First-principles data

We ran revPBE on RuCuAl (F-43m) (-3% biaxial strain in the (111) plane) and found that its calculated bandgap is 0.00 eV. We ran HSE06@PBE on B6P (R-3m) (at 6 GPa) (remark: doubtful: the step to a band edge, which was taken from another method's bands, may not hold here) and found that its calculated bandgap is 3.51 eV. Experimentally, B6P (R-3m) at ambient pressure has a band gap of 3.35 eV. We ran GW (G0W0 from PBE) on alpha-magnesium dichloride (2 GPa) and found that its calculated bandgap is 8.13 eV. Experiment gives MgCl2 (R-3m) at ambient pressure a band gap of 9.2 eV. We ran LDA on BiSbSeTe2 (P21/m) (remark: doubtful: the gap is so narrow that the bands may be crossed or inverted) and found that its calculated bandgap is 0.08 eV. When 3C-silicon carbide is calculated with GW (G0W0 from PBE), the calculated bandgap is 2.13 eV. In the lab, it shows a band gap of 2.4 eV (beta). When LaCoPS (P4/nmm) is calculated with PBEsol, the calculated bandgap is 0.00 eV. We ran B3LYP on tetragonal calcium chloride (6 GPa) and found that its calculated bandgap is 7.23 eV. In the lab, CaCl2 (Pnnm) at ambient pressure shows a band gap of 10.5 eV (single crystal, XPS and quantum yield). When SnTaTe4 (P-6m2) is calculated with LDA, the calculated bandgap is 0.00 eV. We ran HSE06@PBE on MgCdSn2O4 (Pm) and found that its calculated bandgap is 1.34 eV. We ran r²SCAN on Mg2ZnO3 (P-6m2) (-1% equibiaxial strain in (0001)) and found that its calculated bandgap is 2.56 eV. When Cu2ZnTiSe4 (I-42m) (at 4 GPa) is calculated with PBEsol, the calculated bandgap is 0.47 eV. When LiNbO3-type lithium tantalate is calculated with HSE06@PBE, the calculated bandgap is 5.58 eV. In experiments on LiTaO3 (R3c), the band gap is 4.7 eV. When AgCuAl2 (P3m1) is calculated with PBEsol, the calculated bandgap is 0.00 eV. We ran LDA on TiMoS4 (P-6m2) (at the lattice parameters of MoWS4) and found that its calculated bandgap is 0.00 eV. When C15 ScCo2 is calculated with revPBE, the calculated bandgap is 0.00 eV. When it is measured, the band gap is 0 eV (MgCu2 type, a metal, no gap). When Sr2HfZrO6 (P4/m) (at the lattice parameters of Sr2HfTiO6) is calculated with r²SCAN, the calculated bandgap is 4.15 eV. We ran PW91 on Au4In7Sn (P-43m) and found that its calculated bandgap is 0.00 eV. When a 2D sheet of WSeTe (biaxial strain ε_∥ = +4.5%) is calculated with HSE06, the calculated bandgap is 1.10 eV. When LaBiAl2O6 (R32) (+2% biaxial (0001) strain at constant perpendicular cell length) is calculated with HSE06@PBE, the calculated bandgap is 3.79 eV. We ran LDA on InBAsSb (R3m) and found that its calculated bandgap is 0.27 eV. When Ge2STe (Cm) (+1.2% uniaxial strain along [100]) is calculated with HSE06, the calculated bandgap is 0.82 eV. When InSbSe3 (R3m) is calculated with GW (G0W0 from PBE), the calculated bandgap is 0.74 eV. In experiments on InSbSe3 (α, orthorhombic), the band gap is 1.1 eV. We ran HSE06@PBE on HfZr2SnO8 (Amm2) and found that its calculated bandgap is 4.57 eV. When Cs2GeBrI5 (I4mm) is calculated with HSEsol (remark: doubtful: the step to a band edge, which was taken from another method's bands, may not hold here), the calculated bandgap is 0.00 eV. When Sc2GaAlS6 (R3) is calculated with HSE06, the calculated bandgap is 2.45 eV. When InBiGaAlSb4 (Ama2) is calculated with r2SCAN+rVV10, the calculated bandgap is 0.00 eV. We ran PBEsol on CoPtNi2Si4 (Pm) (+2.4% biaxial (001) strain at constant perpendicular cell length) and found that its calculated bandgap is 0.00 eV. When PbGeS3 (Cm) is calculated with PBEsol+D3(BJ), the calculated bandgap is 0.00 eV. In experiments on PbGeS3 (monoclinic, P21/c), the band gap is 2.57 eV. We ran PBE0 on ScIn3O6 (R3) (-0.8% biaxial strain in the (0001) plane) and found that its calculated bandgap is 4.31 eV. When Pb3ZrTi2O9 (P4mm) is calculated with HSE06, the calculated bandgap is 2.86 eV. When rutile titania is calculated with GW (G0W0 from LDA), the calculated bandgap is 3.18 eV. In the lab, it shows a band gap of 3.05 eV (rutile, crystalline). We ran PBEsol on Cs2LiBiCl6 (Fm-3m) (4 GPa) and found that its calculated bandgap is 3.48 eV.